First-principles data

Formula	Symmetry	System	lab value	Functional	Result
Sc2O3	P6/mmm	on the lattice of Y2O3	unstrained Sc2O3 (cubic, Ia-3): band gap = 6.0 eV	DFT-HSE06	theoretical band gap 2.9 eV
Sn₅Pb₇Si₄	No. 156	-	-	DFT-PBEsol	formation energy 0.3 eV per atom
Ge₂TeSe	No. 26	-	-	DFT-HSE06	theoretical band gap 0.8 eV
Zn₃InAlO₆	No. 160	+2% [0001] uniaxial strain, lateral dimensions fixed	-	DFT-PBE	theoretical band gap 1.4 eV
KScHf₂O₆	No. 38	-	-	DFT-r2SCAN	formation energy -3.4 eV per atom
Mn₂SeSO₈	No. 38	+2% biaxial strain in (001), no Poisson relaxation	-	DFT-r2SCAN	mean distance to the nearest neighbour 1.651 Å; shortest distance from Se to its first shell of neighbours 1.640 Å; longest distance from Se to its first shell of neighbours 1.677 Å
CuTe	No. 194	at 2.5 GPa	-	optB88-vdW	density of states within about 0.4 eV of the Fermi level 0.374 states/eV per atom
BaPbTi₂O₆	No. 38	at 6 GPa	-	DFT-HSE06	theoretical band gap 3.2 eV
LaSn₂Pb	No. 123	-	-	DFT-PBE	density of states within about 0.2 eV of the Fermi level 0.651 states/eV per atom
Pb₂ZrSnO₆	No. 160	-	-	DFT-PBEsol	formation energy -2.0 eV per atom
theta-Al₂O₃	-	+1.6% biaxial strain in (001), no Poisson relaxation	-	DFT (LDA)	hole mass (harmonic mean over directions) 4.516 m_e
CaAl₂Si₂	No. 164	+1% (0001) biaxial strain	-	DFT-r2SCAN	lowest optical phonon at the zone centre (negative if imaginary) 123.1 cm⁻¹
Y₂PtZn	No. 123	+1% biaxial strain in (001), no Poisson relaxation	-	BLYP	density of states within about 0.2 eV of the Fermi level 0.615 states/eV per atom; mean Fermi velocity 4.721 10⁵ m/s; energy relative to the unstrained cell 2.410 meV/atom; mean in-plane stress, positive in tension 1.681 GPa
AlN	-	two-dimensional crystal	-	DFT-PBE	ionization potential 5.3 eV
face-centered cubic Au	-	-	volume = 16.96 Å³/atom (diffraction)	PET-OMat-S (machine-learned potential)	volume 18 Å³ per atom
BiSbSeTe₂	-	two-dimensional crystal	-	DFT (LDA)	electron affinity 4.6 eV